Simulation summary

| formula | symmetry | functional | remark | calculated E_g [eV] | expt. |
|---|---|---|---|---|---|
| MgB2O4 | Pbcn, No. 60 | HSE06 hybrid DFT | - | 7.10 | - |
| Mg4Sb2O9 | P-3c1 | HSE06 hybrid DFT | - | 4.82 | - |
| TbSbO4 | P-1 | HSE06 hybrid DFT | 4f levels left out | 4.41 | - |
| CaGeO3 perovskite | Pnma, No. 62 | HSE06 hybrid DFT | - | 3.87 | - |
| SrSi6N8 | Imm2, No. 44 | HSE06 hybrid DFT | - | 4.47 | band gap 3.6 eV (powder, diffuse reflectance edge) |
| MgBaTe2 | Pnma, No. 62 | HSE06 hybrid DFT | - | 1.95 | - |
| NaAsS2 | P21/c | HSE06 hybrid DFT | - | 2.07 | band gap 2.23 eV |
| W2SnO8 | C2/c, No. 15 | HSE06 hybrid DFT | - | 4.01 | - |
| GdFeO3-type RhBiO3 | - | G0W0 with spin-orbit coupling | - | 1.19 | band gap 1.3 eV (powder, diffuse reflectance) |
| VZr15O32 | P1, No. 1 | HSE06 hybrid DFT | - | 3.33 | - |
| Al2InN3 | Cmc2_1, No. 36 | r2SCAN meta-GGA | - | 2.75 | - |
| Sb2Te2S | R-3m | HSE06 hybrid DFT | without spin-orbit coupling | 0.33 | - |
| NbGaSr2O6 | I4/m, No. 87 | HSE06 hybrid DFT | - | 4.96 | band gap 3.8 eV (powder, diffuse reflectance) |
| cubic MgSiO3 perovskite | - | HSE06 hybrid DFT | - | 4.36 | MgSiO3 (enstatite, Pbca): band gap 8.8 eV (300 K, normal-incidence specular reflectance) |
| ordered Mg0.5Cd0.5Te0.25Se0.75 | C2, No. 5 | HSEsol | - | 2.29 | - |
| AgTeO3 | P21/m | r2SCANh | - | 2.60 | - |